Q: What does PBE give for ScInYN₃ [P3̄m1] (+1.5% biaxial strain in the (0001) plane)?
A: The lattice constant a is 3.397 Å, the lattice constant c is 16.07 Å, the density is 6.011 g/cm³, the mean distance to the nearest neighbour is 2.364 Å, the shortest distance from In to its first shell of neighbours is 2.381 Å and the longest distance from In to its first shell of neighbours is 2.382 Å.

Task: estimate the PBE+D3(BJ) result for chromium trioxide [Ama2].
Answer: lattice constant a 5.749 Å, lattice constant b 8.479 Å, lattice constant c 4.782 Å, density 2.850 g/cm³, mean distance to the nearest neighbour 1.626 Å and shortest distance from O to its first shell of neighbours 1.581 Å
As measured, CrO3 (Ama2) has a = 5.743, b = 8.557, c = 4.789 Å (diffraction, on the paper's own axes) and a density of 2.81 g/cm³ (orthorhombic).